{"compound": "α-BiNbO4", "method": "DFT (PBE)", "calculated smallest direct gap [eV]": 3.131, "experimental value": "BiNbO4 (P-1): band gap 3.36 eV (powder, diffuse reflectance)"}
{"compound": "PbMgS2", "space_group": "No. 160", "method": "DFT (PBE)", "calculated smallest direct gap [eV]": 1.416}
{"compound": "La2PbHfO6", "space_group": "No. 148", "system": "at p = 3 GPa", "method": "PBE0", "calculated smallest direct gap [eV]": 4.202}
{"compound": "Si2GeO6", "space_group": "C2", "system": "-0.75% uniaxial strain along [100]", "method": "PBE0@PBE", "calculated smallest direct gap [eV]": 7.482}
{"compound": "anatase HfO2", "space_group": "No. 141", "method": "DFT-LDA", "calculated smallest direct gap [eV]": 4.606, "experimental value": "HfO2 (monoclinic, P21/c): smallest direct gap 5.61 eV (powder, 300 K, diffuse reflectance)"}
{"compound": "CsTlAs2F12", "space_group": "No. 2", "system": "(001)-plane biaxial strain: -1.2%", "method": "HSE06@PBE", "calculated smallest direct gap [eV]": 6.456}
{"compound": "InS", "space_group": "No. 160", "system": "using the InSe cell parameters", "method": "PBE+D3(BJ)", "calculated smallest direct gap [eV]": 0.380, "experimental value": "unstrained InS (Pnnm): smallest direct gap 2.44 eV (single crystal, 300 K, optical measurements)"}
{"compound": "2H-AgCoO2", "method": "DFT-LDA", "calculated smallest direct gap [eV]": 0.410}
{"compound": "calcite-type ScBO3", "space_group": "R-3c", "system": "+2.4% shear strain between [0001] and [1-100]", "method": "SCAN", "calculated smallest direct gap [eV]": 4.822}
{"compound": "ordered W0.5Mo0.5Te2", "space_group": "No. 187", "system": "at p = 1 GPa", "method": "HSE06@PBE", "calculated smallest direct gap [eV]": 1.471}
{"compound": "Cs4TlF5", "space_group": "No. 12", "method": "DFT (PBE)", "calculated smallest direct gap [eV]": 4.572}
{"compound": "Al2TaNbO8", "space_group": "Pnc2", "system": "+1.5% biaxial strain in the (100) plane", "method": "HSE06@PBE", "calculated smallest direct gap [eV]": 5.011}